Formula & Symmetry & System & Functional & Remark & Result & lab value \\
\hline
rock-salt calcium telluride & - & (110) surface plane, 15.6 Å thick film & HSE & - & conduction band minimum below the vacuum level 2.59 eV & CaTe (Fm-3m): electron affinity 3.53 eV (temperature dependence of conductivity and thermionic emission) \\
CoMo2S4 & C2/m, No. 12 & - & GGA-PBEsol & - & electronic density of states near the Fermi level (within about 0.2 eV) 0.535 states/eV per atom & - \\
ReMo3S8 & Pmm2, No. 25 & molybdenum-site vanadium (site 1 of 3), 1 out of 6 & PBE+D3(BJ) & - & lattice constant a 3.153 angstrom; b lattice parameter 11.81 angstrom; cell length c 5.425 angstrom; mean dopant–neighbour distance over the 6 closest atoms 2.344 angstrom; ΔV/V (per-atom volumes) -2.015 % & - \\
AgPS3 & C2/m, No. 12 & - & HSE06@PBE & - & calculated energy gap 2.46 eV & - \\
chloromagnesite (magnesium chloride) & - & two-dimensional (2D) nanosheet, 2-layer & LDA & - & VBM depth below vacuum 8.37 eV & - \\
WSiO4 & I4_1md, No. 109 & - & GGA-PBEsol & - & V/N 9.4 Å³/atom & - \\
ordered BTa0.5Nb0.5O4 & I-4m2, No. 119 & tantalum-site tin (SnTa), 1 out of 4 & GGA-PBE & - & lattice constant a 6.305 angstrom; cell length c 5.532 angstrom; mean dopant–neighbour distance over the 8 closest atoms 2.147 angstrom; ΔV/V (per-atom volumes) 1.033 % & - \\
Ge4BiSb3Se10 & Pm, No. 6 & - & HSE & doubtful: it includes the strain energy of another functional's geometry & mixing enthalpy with respect to Cm Ge2Sb2Se5 and Cm Ge2Bi2Se5 2.705 meV/atom & - \\